Simulation summary

At the MS-PBEl level, CaPd2GeSi (P4/nmm) (remark: doubtful: it includes the strain energy of another functional's geometry) shows a formation energy of -0.74 eV/atom. At the PET-OMAD-S (machine-learned potential) level, cubic Mo3 Ta1 (Fm-3m) shows a formation energy of -0.10 eV/atom. Experimentally, Nb2C (phase not stated) has a formation enthalpy of -190 kJ/mol (298 K). According to MS-B86bl, Nb2C (P-3m1) (remark: doubtful: it includes the strain energy of another functional's geometry) has a formation energy of -0.54 eV/atom. At the N12 level, La2FeRuAl6 (P4/mmm) (2 + 2 superlattice) shows a formation energy of -0.56 eV/atom. At the r²SCAN-L level, rhombohedral Cu2 Ga1 Ru1 Sc4 (R-3m) (remark: doubtful: it includes the strain energy of another functional's geometry) shows a formation energy of -0.48 eV/atom. According to PET-OMat-S (machine-learned potential), InAl2GaAsPSb2 (P1) (1 + 1 superlattice) has a formation energy of -0.25 eV/atom. According to vdW-DF2, MgYCuP2 (P3m1) has a formation energy of -0.96 eV/atom. At the RPA@r²SCAN level, tetragonal Ge2 Ni3 Pd1 (P4mm) shows a formation energy of -0.31 eV/atom. As measured, Co2MnGa (Fm-3m) has a formation enthalpy of -120 kJ/mol (powder, 298 K, high-temperature direct synthesis calorimetry). At the PBEsol level, Heusler Co2MnGa shows a formation energy of -0.25 eV/atom. At the MACE-MPA-0 (machine-learned potential) level, A15 V3Ir shows a formation energy of -0.49 eV/atom. At the r²SCAN+rVV10 level, a nanosheet of B1 Se1 (remark: doubtful: it includes the strain energy of another functional's geometry) shows a formation energy of -0.17 eV/atom. According to HSE06, trigonal Al1 Ni2 Si2 (P-3m1) (remark: doubtful: it includes the strain energy of another functional's geometry) has a formation energy of -0.47 eV/atom. According to WC, trigonal As1 Cu1 Mg1 P1 Y1 (P3m1) (2/2 superlattice) (remark: doubtful: it includes the strain energy of another functional's geometry) has a formation energy of -0.89 eV/atom. According to LDA, tetragonal Fe1 Ni1 Rh2 Zr8 (P422) (1/1 superlattice) (remark: doubtful: it includes the strain energy of another functional's geometry) has a formation energy of -0.40 eV/atom. Measurements on HfN (Fm-3m) find a formation enthalpy of -88.2 kcal/mol (B1, 298 K). According to PET-OMat-S (machine-learned potential), rock-salt HfN has a formation energy of -1.81 eV/atom. At the r2SCAN level, orthorhombic Ge1 Pd1 Ti1 (Pnma) shows a formation energy of -0.74 eV/atom. At the LDA level, orthorhombic Co2 Ni2 Sn1 U1 (Imm2) (1/1 superlattice) shows a formation energy of -0.20 eV/atom. At the r2SCAN level, orthorhombic Ge3 Mo2 Si1 (Amm2) shows a formation energy of -0.17 eV/atom. At the r²SCAN+SOC level, Pd6SeS (Amm2) (1 + 1 superlattice) shows a formation energy of -0.23 eV/atom. According to optB86b-vdW, Ba2Mg4CoPt (Amm2) (1 + 1 superlattice) (remark: doubtful: it includes the strain energy of another functional's geometry) has a formation energy of -0.24 eV/atom. According to BLYP, rhombohedral Bi1 Ru3 Sb1 Ti2 (R3m) (1/1 superlattice) (remark: doubtful: it includes the strain energy of another functional's geometry) has a formation energy of -0.18 eV/atom. According to PET-OMAD-S (machine-learned potential), Hf6CN (P312) has a formation energy of -0.78 eV/atom. According to LAK, Hf2FeIr (Fm-3m) has a formation energy of -0.64 eV/atom. At the PET-OMat-S (machine-learned potential) level, MnFeW2P4 (P-6m2) (2 + 2 superlattice) shows a formation energy of -0.47 eV/atom.